Computed values

* IrNiSi (P63/mmc): revPBE volume 12.5 Å3/atom
* Na2PNO6 (Pm): DFT-PBEsol mass density 2.235 g cm⁻³, nearest-neighbor distance averaged over all atoms 1.560 Å, lattice parameter along the a axis 3.290 Å, length of lattice vector b 5.511 Å, lattice parameter c 7.679 Å, lattice angle β of the conventional cell 94.02 deg
* NbReP (Pnma): DFT-PBE mass density 11.62 g cm⁻³, nearest-neighbor distance averaged over all atoms 2.509 Å, lattice parameter along the a axis 6.250 Å, length of lattice vector b 3.879 Å, lattice parameter c 7.310 Å, avg. NN distance at the Re site (12 neighbors) 2.747 Å
* TiMoN2 (P-6m2), +2% biaxial strain in the (0001) plane, other dimensions held: DFT-PBE calculated VBM–CBM gap 0.00 eV
* Hf2GaAgO6 (P4/mmm): MACE-MPA-0 (machine-learned potential) E_f -2.21 eV per atom
* Sm2Hf2O7 (Fd-3m): r2SCAN+D3(BJ) net magnetization 0.91 Bohr magnetons per atom
* Sn2AgCo (Pmn21): MACE-MPA-0 (machine-learned potential) bulk modulus K 66 GPa
* Ga6AsSb5 (Cm): DFT (r2SCAN) volume 27.8 Å3/atom
* AlGa2Sb3 (Imm2): PBE0 calculated VBM–CBM gap 1.60 eV
* Ir2TiZn (Fm-3m), ε_biax = -2.4% in the (111) plane, all other strains zero: PW91 (remark: doubtful) density of electronic states g(E) within roughly 0.2 eV on either side of the Fermi level 0.095 states/eV per atom
* B2AsSb (P-4m2), under biaxial strain of -2% in the (001) plane: WC (remark: without LO-TO splitting) highest optical phonon frequency at Γ 695 cm⁻¹
* In3GaO6 (R3), +4.5% shear strain between [11-20] and [0001]: DFT-PBE (remark: doubtful: the differences between the cells may be largely numerical noise or rounding) electron effective mass m* 0.15 m0
* VTaO5 (Pm), constrained to the TaNbO5 lattice: DFT-PBE calculated VBM–CBM gap 0.56 eV
* HgPb3STe3 (P3m1): DFT-PBE volume 39.7 Å3/atom
* cubic boron arsenide (F-43m): DFT-PBE (remark: without LO-TO splitting) highest optical phonon frequency at Γ 680 cm⁻¹; vs observed: highest zone-centre phonon 698 cm⁻¹ (zinc blende, single crystal, 294 K, Raman spectroscopy)
* LuScO3 (C2/m): MACE-MPA-0+D3(BJ) (machine-learned potential) arithmetic mean of the Voigt and Reuss shear moduli 47.77 GPa, E_Hill 129.4 GPa, Poisson's ratio from the Hill-averaged bulk and shear moduli 0.355, polycrystalline P-wave velocity 5.356 km s⁻¹, S-wave velocity of the polycrystalline material 2.540 km s⁻¹, Debye characteristic temperature from elastic data 371.4 K